r2SCAN+SOC predicts that Th₄As₃PTe₄ (space group I-42m, no. 121) has an atomic volume of 27.4 A^3/atom. MACE-MPA-0 (machine-learned potential) predicts that ScNbGa₂Sb₂ (space group Amm2, no. 38) has an atomic volume of 20.0 A^3/atom. DFT-PBEsol gives LaNi2Ge2 (space group I4/mmm) an atomic volume of 16.9 A^3/atom. DFT-r2SCAN predicts that BaSrZrSnO₆ (space group I4/mmm, no. 139) has an atomic volume of 14.2 A^3/atom. PET-OMat-S (machine-learned potential) gives Ir₄ZnAlB₄ (space group C2/m, no. 12) (remark: doubtful: it relaxed to a cell whose proportions differ from the given one's by over 8%) an atomic volume of 11.3 A^3/atom. DFT-PBE predicts that B2 CoGa (space group Pm-3m) has an atomic volume of 12.1 A^3/atom. In the lab, CoGa (Pm-3m) shows a volume of 11.92 Å³/atom (diffraction). DFT-PBE predicts that WC-type NbN (space group P-6m2) has an atomic volume of 10.9 A^3/atom. When it is measured, the volume is 10.44 Å³/atom (diffraction). EAM (force field) predicts that omega-zirconium has an atomic volume of 23.3 A^3/atom. As measured, Zr (Im-3m) has a volume of 23.72 Å³/atom (diffraction). CHGNet 0.3.0 (machine-learned potential) predicts that w-BN (space group P63mc) has an atomic volume of 6.0 A^3/atom. In the lab, BN (F-43m) shows a volume of 5.91 Å³/atom (diffraction). DFT-PBEsol gives Ta₃NbCr₂N₆ (space group P3, no. 143) an atomic volume of 10.5 A^3/atom. PET-OMAD-S (machine-learned potential) gives Ga2Ta3 (space group P4/mbm) an atomic volume of 16.2 A^3/atom. PET-OMat-S (machine-learned potential) gives Ni₂GaSb (space group Pmn2₁, no. 31) an atomic volume of 15.4 A^3/atom. PET-MAD-S 1.6 (machine-learned potential) gives Li₄NF (space group I4₁/a, no. 88) an atomic volume of 9.6 A^3/atom. DFT-PBE gives Sn₃SiC₄ (space group P-43m, no. 215) an atomic volume of 14.7 A^3/atom. rigid-ion Morse (force field) predicts that Zr3TiO8 (space group I-42m) has an atomic volume of 11.2 A^3/atom. EAM (force field) gives AgMg3 (space group P63/mmc) an atomic volume of 21.1 A^3/atom.